We ran HSE06 on Ni2CuAl (I4/mmm) and found that its lowest q = 0 optical phonon frequency ν_opt (minus sign if imaginary) is 195.6 cm^-1.

We ran r2SCAN+D3(BJ) on Li3Cl2At (Imm2) (+2.4% biaxial strain in the (001) plane) and found that its one-third of the trace of the high-frequency dielectric tensor is 2.919 and its direction-averaged n(0) is 1.708.

We ran LDA on PbSn2ZnSe4 (Cm) (remark: doubtful: the gap is so narrow that the bands may be inverted) and found that its electron band mass is 0.20 m0.

We ran sX-LDA on GeSi2 (I4_1/amd) (ε_[100] = -1%, uniaxial) and found that its calculated minimum direct band gap is 0.699 eV.

When Zr3Ti3Ge2As (P-62m) (+2% biaxial strain in the (0001) plane) is calculated with r²SCAN, the calculated band gap E_g is 0.00 eV.

We ran PBEsol on LiLa2AgO2Se2 (P-4m2) (remark: without LO-TO splitting) and found that its top zone-centre optical mode is 444 cm^-1.

When Ru2AuAl3 (Cmmm) is calculated with LAK, the DOS within ~0.2 eV of E_F is 0.172 states/eV per atom.

When Sc3BiAs4O16 (P2) is calculated with HISS, the V/N is 11.1 Å^3/atom.

When Ti4AuAg (Cmmm) is calculated with PBEsol, the V/N is 16.6 Å^3/atom.

When AlB2N3 (P6_3mc) (under biaxial strain of -1.5% in the (0001) plane, other dimensions fixed) is calculated with HSE06, the calculated minimum direct band gap is 6.481 eV.

When InGa7Se6S2 (P3m1) (0.5 GPa) is calculated with r2SCAN+D3(BJ), the lowest q = 0 optical phonon frequency ν_opt (minus sign if imaginary) is 14.03 cm^-1.

When NiRh2Zn3 (P4/mmm) is calculated with r²SCAN, the ΔH_f is -0.38 eV atom⁻¹.

When Cd3ZnTe3S (Pmm2) (ε_[001] = -2%, uniaxial) is calculated with PET-OMat-S (machine-learned potential), the V/N is 31.6 Å^3/atom.

We ran r²SCAN on Pt5Ga (Cmmm) and found that its ΔH_f is -0.30 eV atom⁻¹.

We ran PBEsol on AuCd2GaTe4 (I-42m) and found that its ΔH_f is -0.27 eV atom⁻¹.

We ran HSE06 on AuCoO2 (P6_3/mmc) and found that its lowest q = 0 optical phonon frequency ν_opt (minus sign if imaginary) is 61.16 cm^-1.

When Ga2Al2As3Sb (C2) is calculated with PBEsol, the compression modulus is 65 GPa.

We ran r²SCAN on NbMo4Si (Amm2) and found that its average distance between Mo and its 14 nearest neighbours is 2.898 Å.

We ran PBEsol on CsLu2F7 (Cmmm) and found that its ε(0) is 8.0.

We ran HSE06 on TiNbAl4 (F-43m) and found that its calculated band gap E_g is 0.00 eV.

When KNaIn2Br4 (P2/m) is calculated with PBEsol, the one-third of the trace of the high-frequency dielectric tensor is 4.045 and the direction-averaged n(0) is 2.011.

We ran HSE06 on Ti2CuZn (Cmmm) and found that its V/N is 15.2 Å^3/atom.

When CuNbO3 (C2/m) (under biaxial strain of +2% in the (001) plane) is calculated with HSE06, the calculated minimum direct band gap is 2.334 eV, the elastic strain energy is 4.175 meV per atom and the mean in-plane normal stress in the tension-positive convention is 2.354 GPa. In the lab, unstrained CuNbO3 (C2/m) shows a smallest direct gap of 2.09 eV (powder, diffuse reflectance).

When SrCa2PbTe2Se2 (P2/m) is calculated with r²SCAN, the V/N is 31.6 Å^3/atom.

When Hf3SSe2Te3 (P3m1) (under biaxial strain of -3% in the (0001) plane) is calculated with rVV10, the V/N is 26.7 Å^3/atom.

When zinc germanium diarsenide (R3m) is calculated with r2SCAN+rVV10 (remark: doubtful: it includes the strain energy of another functional's geometry), the ΔH_f is -0.14 eV atom⁻¹. Experiment gives ZnGeAs2 (I-42d) a formation enthalpy of -73.2 kJ/mol.

When Sc2MnAuC (P4/mmm) is calculated with MACE-MPA-0 (machine-learned potential) (remark: not the ground state; without LO-TO splitting), the top zone-centre optical mode is 561 cm^-1.

When SrLiAs (P6_3/mmc) is calculated with HISS, the calculated band gap E_g is 2.18 eV.

When aluminum orthotantalate (F-43m) is calculated with HSE06, the lowest q = 0 optical phonon frequency ν_opt (minus sign if imaginary) is 59.72 cm^-1.

When molybdenum mononitride (P6_3/mmc) (ε_[0001] = -0.5%, uniaxial) is calculated with r²SCAN, the average Poisson strain is 0.138 %.

We ran HISS+SOC on Ti2Al (I4/mmm) and found that its calculated band gap E_g is 0.00 eV.

We ran SCAN on Sc2InGaN4 (P2/m) and found that its calculated minimum direct band gap is 2.250 eV.